monoclinic N6 Zn1 [C2, monoclinic] by r²SCAN => lattice parameter a 10.93 Å, unit-cell parameter b 5.610 Å, unit-cell parameter c 7.171 Å, calculated density 2.542 g/cc, mean nearest-neighbour distance 1.285 Å, conventional unit cell angle β 117.4 °
trigonal Hf1 Pt3 Se7 Te1 [P3m1, trigonal], at 1 GPa by r2SCAN+rVV10 => lattice parameter a 3.765 Å, unit-cell parameter c 21.84 Å, calculated density 8.943 g/cc, mean nearest-neighbour distance 2.570 Å, mean Hf-site bond distance (CN = 6) 2.668 Å
orthorhombic Al2 As6 Ga5 In1 P2 [Fmm2, orthorhombic] by r²SCAN => lattice parameter a 8.021 Å, unit-cell parameter b 8.022 Å, unit-cell parameter c 22.67 Å, calculated density 4.686 g/cc, mean nearest-neighbour distance 2.438 Å, distance from gallium to the closest atom in its first coordination shell 2.406 Å
Rb4TeSSe4 [Cm], +0.8% biaxial strain in the (100) plane by HSE06 => lattice parameter a 11.07 Å, unit-cell parameter b 7.995 Å, unit-cell parameter c 8.194 Å, calculated density 3.744 g/cc, mean nearest-neighbour distance 2.808 Å, distance from tellurium to the closest atom in its first coordination shell 2.541 Å
triclinic C$_{8}$H$_{7}$BrO$_{2}$Ru [P$\bar{1}$, triclinic], at 2 GPa by r2SCAN+D3(BJ) => lattice parameter a 6.332 Å, unit-cell parameter b 7.201 Å, unit-cell parameter c 9.229 Å, calculated density 2.653 g/cc, mean nearest-neighbour distance 1.229 Å, distance from hydrogen to the closest atom in its first coordination shell 1.074 Å; vs experiment: C8H7BrO2Ru (P-1): a = 6.108, b = 6.854, c = 11.658 Å (single crystal, 150 K, single-crystal X-ray diffraction, on the paper's own axes)
monoclinic Al1 Cs1 Se2 [C2/c, monoclinic] by HSE06 => lattice parameter a 7.922 Å, unit-cell parameter b 12.83 Å, unit-cell parameter c 6.058 Å, calculated density 3.710 g/cc, mean nearest-neighbour distance 2.753 Å, conventional unit cell angle β 112.4 °
Y2Cr2C3 [C2/m], -1% biaxial strain in the (001) plane by r²SCAN => lattice parameter a 10.28 Å, unit-cell parameter b 3.345 Å, unit-cell parameter c 5.594 Å, calculated density 5.700 g/cc, mean nearest-neighbour distance 2.062 Å, distance from carbon to the closest atom in its first coordination shell 1.867 Å
tetragonal Ga2 O1 Sc4 [I4/mmm, tetragonal] by r²SCAN => lattice parameter a 4.215 Å, unit-cell parameter c 14.64 Å, calculated density 4.281 g/cc, mean nearest-neighbour distance 2.419 Å